First-principles data

compound  space group  case  theory  remark  result  measured
SrCl₂ (strontium dichloride)  P6₃/mmc, hexagonal  -  DSH  -  theoretical band gap 6.40 eV  SrCl2 (Fm-3m): band gap = 7.5 eV (Cl K and L2)
Ga₂ZnRh₄Mg  I4̄m2, tetragonal  -  GGA-PBEsol  -  average DOS within approximately ±0.4 eV of the Fermi level 0.317 states/eV per atom; energy measured from that of the P4/mmm ordering with an unlike-pair fraction of 100% 7.095 meV atom⁻¹  -
Ni₃Pt₂Pd₃  R3m, rhombohedral  -  PET-OMat-S (machine-learned potential)  without LO-TO splitting  highest Γ-point phonon frequency 247 cm⁻¹  -
Ti₂S  P6₃/mmc, hexagonal  -  HSE  -  ΔEf -1.10 eV atom⁻¹  -
AlPd₆Hf  Amm2, orthorhombic  -  GGA-PBEsol  -  ΔEf -0.78 eV atom⁻¹  -
Y4SnPTe2  P2/m  -  PBEsol+SOC  -  theoretical band gap 0.00 eV  -
Sc4CoPt2Pd  R-3m  -  GGA-PBEsol  -  ΔEf -0.93 eV atom⁻¹  -
InB₂P₃  P6₃/m, hexagonal  -  rVV10  without LO-TO splitting  highest Γ-point phonon frequency 803 cm⁻¹  -
PbTlGeO₃F  P6̄m2, hexagonal  at a pressure of 15 GPa  DFT-LDA  -  theoretical minimum direct band gap 2.172 eV  -
PtPd2Cu9  P4/mmm  -2% uniaxial strain along [100]  r²SCAN  -  cell volume per atom 12.4 Å³ per atom  -
Hg₃Sc₂Sb₄  P4̄3m, cubic  [110] axis strained uniaxially by +2.4%  r²SCAN  -  hole effective mass (harmonic mean over directions) 0.133 m_e; E_strained − E_unstrained 2.141 meV atom⁻¹; uniaxial stress (+ tensile, − compressive) 0.916 GPa  -
Fe3Co2Pt6Ni  Amm2  -  GGA-PBEsol  -  ΔEf -0.15 eV atom⁻¹  -
CdTiMg₂  P4/mmm, tetragonal  -  MACE-MPA-0 (machine-learned potential)  without LO-TO splitting  highest Γ-point phonon frequency 260 cm⁻¹  -
Zn₄MgSe₄Te  Imm2, orthorhombic  -  GGA-PBEsol  -  CBM effective mass 0.10 m_e  -
COTe  R3m  -  WC  -  theoretical minimum direct band gap 3.041 eV  -
AlVF₅  Immm, orthorhombic  -  mBEEF  -  magnetization M 0.43 Bohr magnetons per atom  -
Cd₄SrO₅  C2/m, monoclinic  -  GGA-PBEsol  -  ΔEf -1.43 eV atom⁻¹  -
Ga₅In₂P₅Sb₂  R3m, rhombohedral  -  PET-OMAD-S (machine-learned potential)  -  cell volume per atom 23.9 Å³ per atom  -
C₁₀H₂₄Cu₂N₄O₈  P1̄, triclinic  at a pressure of 4 GPa  rVV10  not the ground state; doubtful  cell volume per atom 7.4 Å³ per atom  C10H24Cu2N4O8 (P-1) at ambient pressure: volume = 8.57 Å³/atom (123 K, diffraction)
Al2GaTe3  C2/m  -  HSE06+D3  -  theoretical band gap 2.04 eV  -
TiMnCl₆  R3̄, rhombohedral  -  GGA-PBEsol  -  maximum site-projected spin moment 4.268 μB; median photon energy hν for optical transitions 2.966 eV  -
Al₃NiCu₂  P4/mmm, tetragonal  -  SCAN  -  power reflection coefficient at 589 nm 66.32 %; n at 589 nm 2.817; k (589 nm) 4.347; n at 193 nm 1.237; k (193 nm) 2.182  -
MnCoGe  P63/mmc  -  DFT-LDA  -  cell volume per atom 11.3 Å³ per atom  -
Pt₂PuSi₂  P4/nmm, tetragonal  (001) biaxial strain, ε∥ = +1.5%, ε⊥ = 0  r²SCAN  not the ground state  magnetization M 1.07 Bohr magnetons per atom  -
AgKC₂  P4₂/mmc, tetragonal  -  GGA-PBEsol  -  Hill-averaged shear modulus GH 12.99 GPa; VRH-averaged elastic modulus E 33.97 GPa; elastic constant C11 181.1 GPa; elastic constant C12 5.09 GPa; elastic constant C13 5.81 GPa  -
MgCoTi₂  F4̄3m, cubic  cell parameters taken from Mn₂CoMg  GGA-PBEsol  -  mean nearest-neighbour distance 2.523 angstrom; average nearest-neighbor distance at the 8-coordinate Ti site 2.523 angstrom  -
HgCo₂RhSc₄  R3̄m, rhombohedral  -1.2% (0001) biaxial strain  MACE-MPA-0 (machine-learned potential)  -  cell volume per atom 17.1 Å³ per atom  -
Al₆NiCoRh₄  C2/m, monoclinic  -  r²SCAN  -  average DOS within approximately ±0.4 eV of the Fermi level 0.427 states/eV per atom; Hill-averaged shear modulus GH 86.54 GPa; VRH-averaged elastic modulus E 227.4 GPa; polycrystalline Poisson's ratio ν (Hill average) 0.314; polycrystalline longitudinal elastic wave velocity vl 6.507 km/s; shear sound speed (polycrystalline) 3.391 km/s  -
Cu₄AgNb  F4̄3m, cubic  -  GGA-PBEsol  -  lowest zone-center optical phonon frequency (negative if imaginary) 102.7 cm⁻¹  -
Pd2MnGa  Fm-3m  -  r²SCAN  -  magnetization M 1.09 Bohr magnetons per atom  -
La₂Te₂S  R3̄m, rhombohedral  -  evGW0@r²SCAN  -  theoretical band gap 2.20 eV  -
Al5P4Sb  R3m  -  PET-OMat-S (machine-learned potential)  -  lowest zone-center optical phonon frequency (negative if imaginary) 53.93 cm⁻¹  -